PBEsol predicts that the (010) surface of CdMgTe$_{3}$Zn in Imm2 (film 8.9 angstroms in thickness) has an electron affinity of 3.62 eV.
HSE06 gives Pt substituting for Ag in delafossite AgAlO2 in R-3m (1 in 7) (remark: doubtful: it includes the strain energy of another functional's geometry) a substitution energy of 0.74 eV.
OFR2 gives substitutional germanium on the gallium site ($\mathrm{Ge_{Ga}}$) (site 1 of 3) in Ga$_{3}$InSeTe$_{3}$ in P3m1 (1 of 12 replaced) (remark: doubtful: it includes the strain energy of another functional's geometry) a substitution energy of 1.35 eV.
HSE06 gives Ag$_{2}$RaSe$_{4}$Si in I222 an average volume per atom of 27.5 Å³ per atom.
r²SCAN predicts that substitutional chlorine on the sulfur site ($\mathrm{Cl_{S}}$) in a sheet of HfS$_{3}$Se$_{3}$Zr$_{2}$ (1 of 12 replaced) has a lattice constant a of 6.460 angstrom, a thickness between the outermost atoms of 3.091 angstrom, a ⟨d$_{NN}$⟩ (dopant site, 3-fold coordination) of 2.733 angstrom and a relative change in area per atom of -0.407 %.
WC gives the (100) surface of Pb$_{4}$S$_{3}$Se in Pmmn (film 10.5 angstroms in thickness) a calculated band gap of 0.00 eV.
TM gives W substituting for Sr in SrCa2YPt in P2/m (1 in 6) a density of states within about 0.4 eV of the Fermi energy of 0.926 states/eV per atom.
r²SCAN predicts that substitutional ruthenium on the tantalum site ($\mathrm{Ru_{Ta}}$) in M'-O$_{4}$TaY (1 of 4 replaced) has a lattice constant a of 5.103 angstrom, a b-axis lattice constant of 5.473 angstrom, a unit-cell parameter c of 5.310 angstrom, a ⟨d$_{NN}$⟩ (dopant site, 6-fold coordination) of 1.978 angstrom and a lattice volume change on a per-atom basis of -0.044 %.
MS2 gives HfN$_{4}$TaTi$_{2}$ in Pmm2 a density of states within about 0.4 eV of the Fermi energy of 0.399 states/eV per atom.
r2SCAN+SOC predicts that the (11-20) surface of Ag$_{5}$Cu$_{3}$ in R3m (film 7.0 angstroms in thickness) has a calculated band gap of 0.00 eV.
PET-MAD-S 1.6 (machine-learned potential) predicts that a neutral niobium monovacancy ($\mathrm{V_{Nb}}$) (16-fold site) in Be$_{3}$Nb in R-3m (48-atom supercell, Nb-rich conditions) has a ΔE$_{f}$ of 3.76 eV.
PET-MAD-S 1.6 (machine-learned potential) gives the (010) surface of Ba2SrPd in Immm (9.1 Å film) a surface energy per unit area of 0.39 J/m^2.
PET-OMAD-S+D3(BJ) (machine-learned potential) gives InS$_{3}$Si in P-31m an elastic stiffness coefficient c$_{44}$ of 10.33 GPa and a polycrystalline Poisson's ratio ν (Hill average) of 0.267.
r2SCAN+SOC predicts that AuTlS2 in P4/mbm (remark: doubtful: the gap is so narrow that the bands may be crossed or inverted) has a calculated E$_{g}$^dir of 0.740 eV.
SevenNet-0 (machine-learned potential) gives SnPtO4 in Cmmm an average volume per atom of 12.2 Å³ per atom.
PET-OMat-S (machine-learned potential) predicts that alpha-Hf has an average volume per atom of 22.4 Å³ per atom. In the lab, it shows a volume of 22.38 Å³/atom (diffraction).
r²SCAN gives Ag$_{2}$AsCs$_{4}$P in Amm2 an average volume per atom of 36.1 Å³ per atom.
r²SCAN predicts that the (010) surface of BiO$_{8}$Sc$_{2}$W in Cmmm (film 10.3 angstroms in thickness) has a density of states within about 0.2 eV of the Fermi energy of 0.115 states/eV per atom.
r2SCAN+SOC gives the (010) surface of BaGe$_{2}$Ru$_{2}$ in Fddd (film 7.9 angstroms in thickness) a density of states within about 0.2 eV of the Fermi energy of 0.687 states/eV per atom.
optB86b-vdW gives Co$_{3}$MnNi$_{3}$Pd in Pm (remark: doubtful: it includes the strain energy of another functional's geometry) a formation energy from the elements of 0.08 eV per atom.
MS-B86bl predicts that AlCoMn$_{2}$ in F-43m has a formation energy from the elements of -0.16 eV per atom.
PBEsol gives substitutional aluminum on the silicon site ($\mathrm{Al_{Si}}$) in Co$_{2}$HfSi$_{2}$ in I4/mmm (1 of 10 replaced) a substitution energy of 1.31 eV.
HSE06 predicts that hexagonal diamond Si in P6$_{3}$/mmc has a calculated largest gap near E$_{F}$ of 1.149 eV and a calculated electronic gap between occupied and empty levels of 1.149 eV. Experiment gives Si (P63/mmc) a band gap of 1.2 eV (4-layer polytype, optical transmission).
MACE-MPA-0 (machine-learned potential) gives As$_{4}$Au$_{2}$La$_{3}$ in C2/m (remark: without LO-TO splitting) a highest phonon wavenumber at q = 0 (without LO–TO splitting) of 197 1/cm.
LDA gives an isolated sheet of Mo$_{4}$S$_{5}$Se$_{2}$Te (remark: doubtful) an ionization energy of 5.58 eV.
LDA gives neutral interstitial nitrogen ($\mathrm{N_{i}}$) in AlGa$_{6}$N$_{7}$ in Cm (supercell size: 28 atoms) a net spin magnetic moment per cell of 1 μB and a maximum local spin moment of 0.658 μB.
MACE-MPA-0 (machine-learned potential) predicts that substitutional gallium on the silicon site ($\mathrm{Ga_{Si}}$) in anticotunnite Mg$_{2}$Si (1 of 16 replaced) has a substitution energy of -0.12 eV.
HSE06 predicts that CrPt$_{5}$ in P4/mmm (remark: doubtful: the cells may differ in a second way, such as a distortion that only some of them made, so their differences needn't come from the stated change) has a total magnetic moment per atom of 0.32 μ_B/atom.
r²SCAN predicts that the (10-11) surface of Cr$_{6}$Ge$_{6}$Y in P6/mmm (film 11.6 angstroms in thickness) has a vacuum work function of 4.64 eV.
PBEsol gives the (010) surface of Au$_{2}$Ga$_{4}$Sr$_{3}$ in C2/m (film 9.0 angstroms in thickness) a surface energy per unit area of 0.93 J/m^2.
PBEsol predicts that Zn substituting for Mn in MnFeAs in F-43m (1 in 8) (remark: doubtful) has a density of states within about 0.4 eV of the Fermi energy of 0.663 states/eV per atom, a spin polarisation near the Fermi level of 81.00 %, a net spin magnetic moment per cell of 11 μB and a maximum local spin moment of 2.334 μB.
PBEsol predicts that substitutional chromium on the vanadium site ($\mathrm{Cr_{V}}$) (site 1 of 3) in O$_{8}$TiV$_{3}$ in Pm (1 of 6 replaced) has a substitution energy of 1.51 eV.